Ge1 Mo1 Si1 in C2/m, No. 12 / DFT-PBEsol / V/N: 14.1 Å^3/atom
Cd1 Mg1 O6 Zn4 in R3, No. 146, neutral Zn vacancy (site 1 of 2), vs. pure elements, 24 atoms/cell / PBEsol+D3 (remark: doubtful: it includes the strain energy of another functional's geometry) / defect formation energy: 6.34 eV
N2 Nb1 Ta1, (010)-oriented film, roughly 12 angstroms thick, using the ordered phase's crystallographic axes / DFT (LDA) / workfunction: 4.22 eV
Ge1 Si3 Ti2 in C2, No. 5 / DFT-PBEsol / length of lattice vector a: 4.816 Å / b-axis lattice constant: 8.271 Å / length of lattice vector c: 4.913 Å / theoretical density: 4.917 g/cm3 / average nearest-neighbor distance: 2.546 Å / conventional-cell β: 119.3 deg
GeO2, (001) film, about 9 Å thick / optB88-vdW / EA: 6.77 eV
Li3 Sb1 in Fm-3m, No. 225, (110) facet, 13.9 Å thin film / optB88-vdW / ionization potential: 4.07 eV [experimental value: Li3 Sb1 (α, Na3As type, P63/mmc): ionisation energy = 3.9 eV (photoemissive threshold)]
Ge1 Si1 W1, (010)-oriented film, t_film ≈ 8 Å, surface ∥ parent {001}_tet / r2SCAN+rVV10 / electronic density of states near the Fermi level (within about 0.2 eV): 0.540 states/eV per atom
Al2 Ga1 N3 in Cmc2_1, No. 36, neutral N vacancy (next to 4 Al), cell size N_atoms = 24 / DFT (LDA) / calculated largest energy gap near the Fermi level: 2.363 eV / calculated gap between the highest occupied and lowest unoccupied levels: 0.000 eV [experimental value: Al2 Ga1 N3 (alloy, P63mc): band gap = 4.87 eV (film, optical transmittance and reflectance)]